Simulation summary

BaZn₃Al₂ (space group C2); r2SCAN meta-GGA; bulk modulus K 57 GPa
LuPt₂Cu (space group P4/mmm); r2SCAN meta-GGA; bulk modulus K 172 GPa
Ta₃VC₄ (space group Pm-3m); DFT (PBEsol); bulk modulus K 337 GPa
Sc₂Hf₃ (space group Cmcm); r2SCAN meta-GGA; bulk modulus K 84 GPa
SrIrO₃ (space group Pnma); r2SCAN meta-GGA; bulk modulus K 81 GPa [lab value: bulk modulus 187.1 GPa]
HgCd₃ (space group P6₃/mmc); r2SCAN+rVV10; bulk modulus K 55 GPa
BaMg₂Bi₂ (space group I4/mmm); r2SCAN+rVV10; bulk modulus K 36 GPa
TiW8 (space group I4/mmm); r2SCAN meta-GGA; bulk modulus K 294 GPa
CdPdIn2Te4 (space group I-42m); r2SCAN meta-GGA; bulk modulus K 44 GPa
Y₂Pd₅Si₂ (space group P4/mmm); r2SCAN meta-GGA; bulk modulus K 136 GPa
Sr₃SnS (space group Pnma); r2SCAN+rVV10; bulk modulus K 36 GPa
Ti₁₁MoSn₆ (space group P-31m); r2SCAN meta-GGA; bulk modulus K 119 GPa
ScInAl₂O₆ (space group Pmc2₁); r2SCAN meta-GGA; bulk modulus K 225 GPa
CsLi17VSb5S24 (space group P1); r2SCAN+rVV10; bulk modulus K 25 GPa
rock-salt LiBr (space group Fm-3m); r2SCAN+rVV10; bulk modulus K 30 GPa [lab value: bulk modulus 26.3 GPa (4.2 K)]
Ti₂PdHg (space group P4/nmm); r2SCAN meta-GGA; bulk modulus K 117 GPa
Zr₇Ta₂N₉ (space group Fm-3m); r2SCAN meta-GGA; bulk modulus K 281 GPa
RbBe₂(BO₃)F₂ (space group R32); r2SCAN meta-GGA; bulk modulus K 56 GPa
Sc₇In₃S₁₂ (space group P-1); r2SCAN+rVV10; bulk modulus K 45 GPa
NaLiBa₂B₁₂Se₂ (space group C222₁); r2SCAN meta-GGA; bulk modulus K 75 GPa
Ge₂TeSe₃ (space group C2); r2SCAN+rVV10; bulk modulus K 21 GPa
HgIr₂S₅ (space group C2/m); r2SCAN meta-GGA; bulk modulus K 59 GPa
KNbO₂ (space group P-62m); r2SCAN meta-GGA; bulk modulus K 123 GPa
Sr₃V₂O₈ (space group R-3m); r2SCAN meta-GGA; bulk modulus K 91 GPa